PET-OMat-S (machine-learned potential) gives Zr3TiBi2Sb2 (space group P3m1) a compression modulus of 81 GPa.

vdW-DF3-opt2 predicts that ZrTa2Rh9 (space group P-3m1) (-1% [11-20] uniaxial strain) has a DOS near E_F (about ±0.4 eV) of 0.692 states/eV per atom.

SevenNet-l3i5 (machine-learned potential) predicts that PdIn2 (space group Fm-3m) has a polycrystalline P-wave velocity of 3.407 km/s, a transverse sound velocity v_t of the polycrystalline aggregate of 1.356 km/s and a Debye temperature derived from elastic moduli of 161.4 K.

LDA gives In2AlGaN2Sb2 (space group Pm) a cell volume per atom of 21.2 Å3/atom.

r²SCAN-L predicts that 4H-Ag (space group P6_3/mmc) ((0001) biaxial strain, ε = -2%) has a cell volume per atom of 17.3 Å3/atom. Experimentally, unstrained Ag (P63/mmc) has a volume of 18.04 Å³/atom (diffraction).

MN12-SX gives FeSi (space group P6_3/mmc) a total magnetic moment per atom of 1.13 μ_B/atom. When FeSi (phase not stated) is measured, the saturation moment per atom is 0.1 μB (5 K, disordered alloy, per Fe atom, magnetisation measurements).

HSE06 predicts that CdZn2SeTe2 (space group P2) (-1.2% [010] uniaxial strain) has a cell volume per atom of 25.9 Å3/atom.

r²SCAN+rVV10 predicts that Cs2HfCl4Br2 (space group I4/mmm) (remark: doubtful) has a hole effective mass (harmonic mean over directions) of 1.385 m0.

PBEsol+SOC gives MnFe2Si (space group Fm-3m) (-0.8% biaxial strain in the (110) plane) a total magnetic moment per atom of 0.75 μ_B/atom. In the lab, unstrained MnFe2Si (L2_1, Fm-3m) shows a saturation moment per atom of 0.583 μB.

LDA predicts that Zr4CN3 (space group P2/m) (remark: doubtful: it includes the strain energy of another functional's geometry) has a ΔE_f of -1.78 eV per atom.

GAM predicts that antiperovskite Ca3SnO (space group Pm-3m) (-4.5% uniaxial strain along [111], other dimensions held) has a wavenumber of the lowest-lying optical phonon at the Brillouin zone centre (negative if imaginary) of 125.2 1/cm.

r²SCAN+D3(BJ) gives Ge4S5Se3 (space group Pm) (on the lattice of Pt4S5Se3) a mean nearest-neighbour distance of 2.455 Å and an average nearest-neighbor distance at the 6-coordinate Ge site of 2.491 Å.